Crystal	Symmetry	Case	Functional	Remark	Enthalpy of formation [eV per atom]	experiment
ThPb	Pm-3m	-	DFT (PBEsol)	-	-0.2	-
CaCdF4	P4/nmm	-	DFT (LDA)	doubtful: it includes the strain energy of another functional's geometry	-3.0	-
β-Nb2N	-	-	MACE-MPA-0 (machine-learned potential)	-	-0.9	formation enthalpy = -255.6 kJ/mol (298.15 K, combustion bomb calorimetry)
LiAuSb	P4222	-	PET-OMAD-S (machine-learned potential)	-	-0.2	-
SnGaSbTe4	-	sheet	PW91	doubtful: it includes the strain energy of another functional's geometry	-0.2	-
PtNiSi	F-43m	-	DFT (PBEsol)	-	-0.2	-
In2HfGeO7	Cm	-	LAK	doubtful: it includes the strain energy of another functional's geometry	-2.5	-
YNbO4	Pmn21	-	LAK	doubtful: it includes the strain energy of another functional's geometry	-3.2	-
ZrNbN2	I41/amd	-	DFT (LDA)	doubtful: it includes the strain energy of another functional's geometry	-2.0	-
Li4Tl3GaSe8	R3m	-	PET-OMAD-S (machine-learned potential)	-	-0.6	-
WCoSi	Amm2	-	SevenNet-l3i5 (machine-learned potential)	-	-0.3	-
MgZn5S6	P3m1	-	PET-OMat-S (machine-learned potential)	-	-0.9	-
Fe6GaBi	P-6m2	FM state	DFT (PBE)	-	0.2	-
HfTaSi4	Pmma	-	SevenNet-0 (machine-learned potential)	-	-0.5	-
Na2ZnSiO4	C2221	-	MACE-MPA-0 (machine-learned potential)	-	-2.3	-
Mo3SnS8	Pmm2	-	PET-MAD-S 1.6 (machine-learned potential)	doubtful: it includes the strain energy of another functional's geometry	-0.7	-
HfZr4WN6	Pm	-	MACE-MPA-0 (machine-learned potential)	-	-1.5	-
WCoNi2Si8	P2/m	-	DFT (PBE)	-	-0.2	-
ordered Sc0.8In0.2N	R-3m	-	DFT (PBE)	-	-1.4	-
Li2AuAlN2	Pmn21	-	PET-MAD-S 1.6 (machine-learned potential)	-	-0.5	-
Fe2Cr3CoO8	Cm	-	PBE+U	-	-2.0	-
Zr3Co3Ge2Si	P-6	-	DFT (PBEsol)	-	-0.8	-
Cu2Zn3O5	R3m	-	SevenNet-l3i5 (machine-learned potential)	-	-1.0	-
BiIn3PAs3	Amm2	-	DFT (PBE)	-	-0.1	-
SnSi2Ge3	Cc	-	DFT (PBEsol)	-	0.0	-
Pb2TiRuO6	P4/mmm	-	rVV10	-	-1.8	-
TiWRu2N2	P4mm	-	DFT (LDA)	-	-0.1	-
ZnIrP2	R3m	-	DFT (PBEsol)	-	-0.1	-
GeSiCSn	P3m1	-	DFT (PBE)	doubtful: it includes the strain energy of another functional's geometry	0.5	-
V2SnPbH2	Pmm2	-	DFT (PBE)	doubtful	0.1	-
thiospinel CuTi2S4	Fd-3m	-	DFT (PBE)	-	-1.2	-
Li2NbBiO6	R3	-	DFT (PBE)	-	-1.8	-